{"formula": "tetragonal W₆PtPd", "sg": "P4/mmm, no. 123", "xc": "PBE", "average volume per atom [Å^3/atom]": 16}
{"formula": "tetragonal ordered Cu₃CrO₄Br₀.₅Cl₀.₅", "sg": "P4mm, no. 99", "xc": "LDA", "average volume per atom [Å^3/atom]": 12}
{"formula": "In6SbAs5", "sg": "P3m1", "case": "-2% uniaxial strain along [0001]", "xc": "PET-MAD-S 1.6+D3(BJ) (machine-learned potential)", "average volume per atom [Å^3/atom]": 29}
{"formula": "beta-NaFeO2-type MgSiN₂", "xc": "SevenNet-0+D3(BJ) (machine-learned potential)", "average volume per atom [Å^3/atom]": 11}
{"formula": "rhombohedral SrCdF₄", "sg": "R3̄m, no. 166", "xc": "PBE", "average volume per atom [Å^3/atom]": 15}
{"formula": "MnFePtCo", "sg": "P4mm", "xc": "PET-OMat-S (machine-learned potential)", "remark": "doubtful: it relaxed to a cell whose proportions differ from the given one's by over 8%", "average volume per atom [Å^3/atom]": 13}
{"formula": "Sn2Ge3Si3", "sg": "Pm", "xc": "SevenNet-0 (machine-learned potential)", "average volume per atom [Å^3/atom]": 25}
{"formula": "hexagonal SiC", "sg": "P6₃/mmc, no. 194", "case": "uniaxial strain ∥ [112̄0]: +1%", "xc": "CHGNet 0.3.0 (machine-learned potential)", "average volume per atom [Å^3/atom]": 8, "expt.": "unstrained SiC (R3m): volume 10.33 Å³/atom (diffraction)"}
{"formula": "trigonal AuGaOS", "sg": "P3m1, no. 156", "xc": "SevenNet-l3i5 (machine-learned potential)", "average volume per atom [Å^3/atom]": 17}
{"formula": "trigonal InGaAlSb₃", "sg": "P3m1, no. 156", "case": "uniaxial strain ∥ [112̄0]: +1.2%", "xc": "MACE-MPA-0 (machine-learned potential)", "average volume per atom [Å^3/atom]": 32}
{"formula": "rhombohedral Ag₅As", "sg": "R32, no. 155", "case": "under biaxial strain of -0.8% in the (0001) plane", "xc": "PBEsol", "average volume per atom [Å^3/atom]": 17}
{"formula": "beta-MoGe₂", "xc": "r2SCAN", "average volume per atom [Å^3/atom]": 15, "expt.": "MoGe2 (Pnma): volume 15.65 Å³/atom (diffraction)"}
{"formula": "Zn2SSe", "sg": "P3m1", "case": "-0.75% uniaxial strain along [0001]", "xc": "PBEsol", "average volume per atom [Å^3/atom]": 21}
{"formula": "GeSiO4", "sg": "C2", "case": "-3% biaxial strain in the (001) plane", "xc": "LDA", "average volume per atom [Å^3/atom]": 14}
{"formula": "Zr3C", "sg": "P6322", "xc": "PBE", "average volume per atom [Å^3/atom]": 19}
{"formula": "monoclinic ordered Ga₀.₁₂₅Al₀.₈₇₅As₀.₅Sb₀.₅", "sg": "Cm, no. 8", "xc": "PBEsol", "average volume per atom [Å^3/atom]": 26}